Calculated properties

crystal & symmetry & lab value & theory & result \\
\hline
FeTiO3 & P1 & FeTiO3 (R-3): bulk modulus = 177 GPa (high-pressure X-ray diffraction) & r2SCAN+U & hydrostatic pressure coefficient of the energy gap -14.8 meV/GPa; computed bandgap volume deformation potential α_V 2.70 eV; computed volume deformation potential of the minimum direct band gap 2.61 eV; normalized volume derivative of the magnetic moment, (V/M)(dM/dV) 0.05; incompressibility K 182 GPa \\
CrTa2O5N & Pmn21 & - & r2SCAN+U & hydrostatic pressure coefficient of the energy gap -4.2 meV/GPa; computed bandgap volume deformation potential α_V 1.00 eV; computed volume deformation potential of the minimum direct band gap 0.55 eV; normalized volume derivative of the magnetic moment, (V/M)(dM/dV) 0.25; incompressibility K 237 GPa \\
Ag₂CdGeS₄ & Pna2₁ & - & DFT (r2SCAN) & hydrostatic pressure coefficient of the energy gap 40.0 meV/GPa; computed bandgap volume deformation potential α_V -2.33 eV; computed volume deformation potential of the minimum direct band gap -2.33 eV; incompressibility K 58.3 GPa \\
Na₃LiMn₂O₆ (sodium lithium manganese oxide) & C2/m & - & r2SCAN+U & hydrostatic pressure coefficient of the energy gap 29.7 meV/GPa; computed bandgap volume deformation potential α_V -3.57 eV; computed volume deformation potential of the minimum direct band gap -4.06 eV; normalized volume derivative of the magnetic moment, (V/M)(dM/dV) 0.40; incompressibility K 120 GPa \\